{"formula": "GeO2", "sg": "I4/m, no. 87", "xc": "PBE+D3(BJ)", "theoretical band gap [eV]": 2.76, "expt.": "GeO2 (rutile, P42/mnm): band gap = 4.68 eV (10 K, optical absorption)"}
{"formula": "Cr2Li2CS", "sg": "P4mm, no. 99", "xc": "PBEsol", "theoretical band gap [eV]": 0.00}
{"formula": "cuprite (Cu2O)", "xc": "HSE06", "theoretical band gap [eV]": 2.13, "expt.": "band gap = 2.2 eV (0 K)"}
{"formula": "zinc-blende ZnSe", "xc": "HSE06@PBE", "theoretical band gap [eV]": 2.37, "expt.": "band gap = 2.71 eV (298 K)"}
{"formula": "ordered Zr0.25Ti0.75O2", "sg": "C222, no. 21", "case": "+2.4% shear strain between [100] and [010]", "xc": "PBEsol", "remark": "doubtful: the cells may differ in a second way, such as a distortion that only some of them made, so their differences needn't come from the stated change", "theoretical band gap [eV]": 2.21}
{"formula": "CdI2-type PtSe2", "case": "at 1 GPa", "xc": "TPSS", "theoretical band gap [eV]": 0.00, "expt.": "PtSe2 (1T, P-3m1): band gap = 0.62 eV (film, bilayer, scanning tunneling spectroscopy)"}
{"formula": "Pb3Ge3Si4", "sg": "Imm2, no. 44", "xc": "PBE", "theoretical band gap [eV]": 0.00}
{"formula": "LaLuSc2O6", "sg": "Pm", "case": "on the lattice of LaLuY2O6", "xc": "PBEsol", "theoretical band gap [eV]": 3.01}
{"formula": "InSc2YN4", "sg": "P2/m, no. 10", "xc": "PBE", "theoretical band gap [eV]": 0.77}
{"formula": "Ge2Si", "sg": "Fm-3m", "xc": "r2SCAN", "theoretical band gap [eV]": 0.00}
{"formula": "ordered KCl0.5Br0.5", "sg": "R-3m, no. 166", "case": "-1.5% uniaxial strain along [11-20]", "xc": "HSE06@PBE", "theoretical band gap [eV]": 5.59}
{"formula": "CrAgS2", "sg": "R3m, no. 160", "xc": "PBE", "theoretical band gap [eV]": 0.76}
{"formula": "Ga2AlAs3", "sg": "P-4m2", "case": "+4.5% biaxial strain in the (110) plane", "xc": "r2SCAN0", "theoretical band gap [eV]": 1.94}
{"formula": "Zr2NbCN2", "sg": "Cm", "case": "Cm order with 44% unlike pairs", "xc": "PBEsol", "theoretical band gap [eV]": 0.00}
{"formula": "alpha-quartz-type BPO4", "xc": "PBE0@PBE", "theoretical band gap [eV]": 10.05}
{"formula": "Cd3BaO4", "sg": "Pm-3m, no. 221", "xc": "PBE", "theoretical band gap [eV]": 0.00}